Calculated properties

monoclinic Bi₃LiO₈ (C2/m, No. 12) / SevenNet-0 (machine-learned potential) (remark: without LO-TO splitting) / highest phonon wavenumber at q = 0 (without LO–TO splitting) 583 cm^-1
orthorhombic AsKSe₃ (Immm, No. 71) / MACE-MPA-0 (machine-learned potential) (remark: doubtful: it relaxed to a cell whose proportions differ from the given one's by over 8%; without LO-TO splitting) / highest phonon wavenumber at q = 0 (without LO–TO splitting) 291 cm^-1
tetragonal PtRhV₂ (P4/mmm, No. 123) / PET-OMat-S (machine-learned potential) (remark: without LO-TO splitting) / highest phonon wavenumber at q = 0 (without LO–TO splitting) 292 cm^-1
rhombohedral In₂S₂Se (R-3m, No. 166) / rev-vdW-DF2 (remark: without LO-TO splitting) / highest phonon wavenumber at q = 0 (without LO–TO splitting) 273 cm^-1
In3GaAs3Sb (Amm2) / DFT-PBEsol (remark: without LO-TO splitting) / highest phonon wavenumber at q = 0 (without LO–TO splitting) 231 cm^-1
tetragonal AgCuN₄Sb₂ (I-4, No. 82) / MACE-MPA-0 (machine-learned potential) (remark: without LO-TO splitting) / highest phonon wavenumber at q = 0 (without LO–TO splitting) 515 cm^-1
tetragonal O₆Pb₂TaTi (P4/mmm, No. 123) / MACE-MPA-0 (machine-learned potential) (remark: without LO-TO splitting) / highest phonon wavenumber at q = 0 (without LO–TO splitting) 541 cm^-1
high cristobalite (O₂Si) / DFT-PBEsol (remark: without LO-TO splitting) / highest phonon wavenumber at q = 0 (without LO–TO splitting) 1189 cm^-1 [expt.: O2Si (P42/mnm): highest zone-centre phonon 966.2 cm⁻¹ (Raman)]